Computed values

crystal & space group & theory & mean atomic volume [Å³/atom] & measured \\
\hline
tellurium & P212121, no. 19 & DFT-r2SCAN & 39.4 & Te (P3121): volume 33.94 Å³/atom (diffraction) \\
LuY6LaSi8 & Cm, no. 8 & PET-OMat-S (machine-learned potential) & 22.1 & - \\
Ta2Ir3Al3 & P-4m2 & DFT-PBEsol & 15.0 & - \\
Hf5Ru4Co & P4/mmm & PET-OMat-S (machine-learned potential) & 16.8 & - \\
Ti2Ta2Co4Al5Ni3 & Cm & MACE-MPA-0 (machine-learned potential) & 13.4 & - \\
Cu2ZrAs2 & P-3m1 & DFT-r2SCAN & 17.1 & - \\
Sc4TaP4N & Immm & vdW-DF2 & 17.7 & - \\
Sc12SbAsSe10 & C2/m & PET-OMat-S (machine-learned potential) & 21.0 & - \\
PtPdTi10 & C2/m, no. 12 & DFT-PBEsol & 15.9 & - \\
Ir2CoMoTi2Si3 & Amm2, no. 38 & DFT-PBEsol & 13.6 & - \\
zinc metasilicate & R3m, no. 160 & rigid-ion Morse (force field) & 9.4 & ZnSiO3 (C2/c): volume 11.05 Å³/atom (diffraction) \\
lithium hexafluoroantimonate(V) & R-3, no. 148 & DFT-PBEsol & 13.7 & - \\
Pb6AuNi3 & C2/m, no. 12 & PET-OMat-S (machine-learned potential) & 23.3 & - \\
NaInP & P-1 & DFT-HSE06 & 25.2 & - \\
MgCd2Hg2Te5 & R3m & DFT-PBEsol & 34.1 & - \\
PdLaSiGe & Amm2, no. 38 & DFT-PBEsol & 19.9 & - \\
TaI3Br & C2/m & r2SCAN+D3(BJ) & 34.7 & - \\
Ga3AlPd2Pt2Zr4 & Imm2, no. 44 & DFT-r2SCAN & 17.2 & - \\
FeRuCo6Ni6 & Amm2 & DFT-r2SCAN & 11.0 & - \\
PtPdF8 & Imm2, no. 44 & DFT-r2SCAN & 12.7 & - \\
CuRhMg5 & C2/m, no. 12 & SOGGA & 18.7 & - \\
Si4C3Ge & Pm, no. 6 & DFT-PBEsol & 12.3 & - \\
Ni5Pt4Ir & P4/mmm, no. 123 & DFT-PBEsol & 12.7 & - \\
Zn2HgMgS4 & Cm, no. 8 & vdW-DF-C09 & 22.0 & - \\